Computed values

DFT (PBEsol) gives Cd at the Sc position in rock-salt ScN [Fm-3m, #225] (site fraction 1/27) a ΔE_sub of 6.4 eV.
MACE-MPA-0 (machine-learned potential) gives Zn3Cd3SeSTe4 [Cm, #8] a V/N of 30 Å3/atom.
PET-OMat-S (machine-learned potential) gives Cd at the Al position (14-fold site) in LaCr4Al8 [C2/m, #12] (site fraction 1/16) a ΔE_sub of 1.0 eV.
HSE06 hybrid DFT gives the (11-20) surface of Fe7Co [P-6m2] (3.6 Å film) (remark: doubtful: the cells may differ in a second way, such as a distortion that only some of them made, so their differences needn't come from the stated change) a net magnetic moment μ of 2.9 Bohr magnetons per atom.
DD-r2SCANH gives Cd2ZnWO6 [P21/c, #14] a computed maximum bandgap in the neighbourhood of the Fermi energy of 4.402 eV and a computed energy separation between the highest filled and lowest empty states of 4.402 eV.
SevenNet-l3i5 (machine-learned potential) gives a (010) slab of Sr3MgIn [Cmcm, #63] (film thickness 11.0 Å) a specific surface energy of 0.1 J/m2.
HSE12s gives a (10-10) slab of LaVN2 [P3121, #152] (film thickness 11.2 Å) a density of states within about 0.2 eV of the Fermi energy of 0.149 states/eV per atom, a spin polarization ratio near the Fermi energy of 2.25 % and a maximum spin magnetic moment on a single atom of 1.314 μ_B.
DFT (PBEsol) gives Sc2MnCo3 [P-3m1, #164] a net magnetic moment μ of 0.8 Bohr magnetons per atom.
DFT-LDA gives Zr2IrPt3Si4 [P-4m2, #115] a density of states within about 0.4 eV of the Fermi energy of 0.250 states/eV per atom.
HSE06+D3(BJ) predicts that Nb2W2S7Te [P3m1, #156] has an elastic stiffness c33 of 90.35 GPa, an elastic stiffness c44 of 16.67 GPa and a Poisson's ratio (Voigt–Reuss–Hill average) of 0.316.
DFT-LDA gives ordered GaP0.375As0.625 [R3m, #160] a computed maximum bandgap in the neighbourhood of the Fermi energy of 0.605 eV and a computed energy separation between the highest filled and lowest empty states of 0.605 eV.
r2SCAN meta-GGA gives the (010) surface of MgCN2 [Pnma] (4.9 Å film) an ionization potential (IP) of 5.3 eV.
MACE-MPA-0+D3(BJ) (machine-learned potential) predicts that a sheet of Bi2S2Se [R-3m] (2 layers) has a cleaving energy of 0.3 J/m2.
MACE-MPA-0 (machine-learned potential) gives V2W5 [C2/m, #12] a lowest optical phonon frequency at Γ (imaginary shown as negative) of 113.7 cm-1.
HSE06 hybrid DFT predicts that Ag at the Pb position in PbHgSSe [P3m1, #156] (site fraction 1/9) has a ΔE_sub of 1.7 eV.
HSE06 hybrid DFT predicts that P at the O position in BaAlBO3F2 [P-62c, #190] (site fraction 1/18) has a computed maximum bandgap in the neighbourhood of the Fermi energy of 3.112 eV, a computed energy separation between the highest filled and lowest empty states of 2.315 eV, a total magnetic moment per cell of 1 μ_B and a maximum spin magnetic moment on a single atom of 0.282 μ_B. Measurements on undoped BaAlBO3F2 (P-62c) find an optical gap of 7.52 eV (UV absorption edge).
DFT (PBEsol) gives In5GaP4As2 [Cm, #8] (remark: doubtful: the gap is so narrow that the bands may be inverted) an electron effective mass of 0.03 m0.
r2SCAN meta-GGA predicts that Ni substituting for Pt (7-fold site) in Nb4Pt5Sn5 [P1] (1 in 10) has a ΔE_sub of 1.0 eV.
HSE06 hybrid DFT predicts that a (100) slab of Ti3GaC [P4/mbm, #127] (film thickness 8.7 Å) has a vacuum work function of 2.6 eV.
r2SCAN meta-GGA predicts that a neutral Fe vacancy in LiMgFeO3 [C2] (36-atom cell) has a total magnetic moment per cell of 2 μ_B and a maximum spin magnetic moment on a single atom of 3.947 μ_B.
PET-OMat-S (machine-learned potential) gives a (10-10) slab of CsCaI3 [R-3c, #167] (film thickness 10.0 Å) a specific surface energy of 0.1 J/m2.
DFT (PBEsol) gives a neutral missing Sb atom (next to 3 Cu) in Ba2PtCuSb2 [P-6m2, #187] (supercell of 24 atoms) a density of states within about 0.4 eV of the Fermi energy of 0.366 states/eV per atom.
r2SCAN meta-GGA gives ZrRuIrAl [F-43m, #216] (remark: doubtful: the gap is so narrow that the bands may be inverted) a hole effective mass (harmonic mean over directions) of 0.107 m0.
HSE06 hybrid DFT gives N at the O position in BaMnCO3F2 [P63/m, #176] (site fraction 1/18) a ΔE_sub of 3.8 eV.
DFT (PBEsol) gives Bi at the Sn position (site 2 of 2) in CaLaRu2Sn2 [P4mm, #99] (site fraction 1/8) a ΔE_sub of 0.3 eV.
MACE-MPA-0 (machine-learned potential) gives In8PAs7 [R3m] a formation energy of -0.2 eV/atom.
r2SCAN meta-GGA gives a (100) slab of CaMnIrGe2 [I-4m2, #119] (film thickness 8.0 Å) a specific surface energy of 1.3 J/m2.
DFT (PBEsol) gives neutral interstitial C in Ag12Zn3Ga [P4/mmm, #123] (supercell of 32 atoms) (remark: doubtful) a density of states within about 0.4 eV of the Fermi energy of 0.261 states/eV per atom.
r2SCAN+SOC predicts that Al substituting for In (site 2 of 2) in In3GaAs2Sb2 [Pmm2] (1 in 12) (remark: doubtful: it includes the strain energy of another functional's geometry) has a ΔE_sub of -0.2 eV.
HSE06 hybrid DFT predicts that a neutral missing Zn atom (next to 4 Al, 4 Ta and 4 Zn) in Ta2Zn3Al3 [Pmmm, #47] (pure-element reservoirs, 32-atom supercell) (remark: doubtful: it includes the strain energy of another functional's geometry) has an energy of formation of 1.3 eV.
r2SCAN meta-GGA predicts that Ta6Ni7 [R-3m, #166] has a V/N of 14 Å3/atom.
HSEsol gives a neutral missing Al atom in Y4Zn3Al [Pmmm, #47] (supercell of 32 atoms) a density of states within about 0.4 eV of the Fermi energy of 0.650 states/eV per atom.